Computed values

Within PBEsol, W3Mn3Pt2 (P-6m2) is found to have a density ρ of 16.73 g/cm^3, an average nearest-neighbor distance of 2.587 Å, a unit-cell parameter a of 5.471 Å, a cell parameter along the c axis of 4.237 Å and a mean bond length between the W site and its 12 nearest neighbours of 2.677 Å.
cubic cobalt monogermanide (Pm-3m) was studied in LDA, where its calculated electronic band gap equals 0.00 eV. When CoGe (P213) is measured, the band gap is 0 eV (metallic, no gap).
Within PBE, rhombohedral nickel monoaluminide (R-3m) (uniaxially strained by -1.6% along [1-100]) is found to have a near-Fermi-level density of states (DOS, window half-width ≈ 0.2 eV) of 0.402 states/eV per atom and a mean Fermi velocity ⟨vF⟩ of 6.275 10⁵ m/s.
monoclinic TiSiN2O (Cc) (uniaxial ε_[001] = +1%, ε⊥ = 0) was studied in SevenNet-0 (machine-learned potential), where its lowest zone-centre optic mode frequency (negative when imaginary) equals 127.4 cm^-1.
rhombohedral Co3NiCu (R3m) was studied in PBEsol, where its ΔHf equals 0.06 eV atom⁻¹.
Within PBE, ZrHfN2 (P4/mmm) is found to have a near-Fermi-level density of states (DOS, window half-width ≈ 0.2 eV) of 0.303 states/eV per atom and a mean Fermi velocity ⟨vF⟩ of 10.42 10⁵ m/s.
TiO2 (P6422) (-2% biaxial strain in the (0001) plane) was studied in SevenNet-0 (machine-learned potential), where its E_strained − E_unstrained equals 2.580 meV/atom and its half-trace of the in-plane stress tensor (compression negative) equals -1.060 GPa.
orthorhombic PtAgCuAl (Pmmm) (uniaxial ε_[001] = +3.6%, ε⊥ = 0) was studied in PBE, where its average nearest-neighbor distance equals 2.665 Å, its shortest Cu nearest-neighbour distance equals 2.665 Å and its d_max from Cu to its first coordination shell equals 2.914 Å.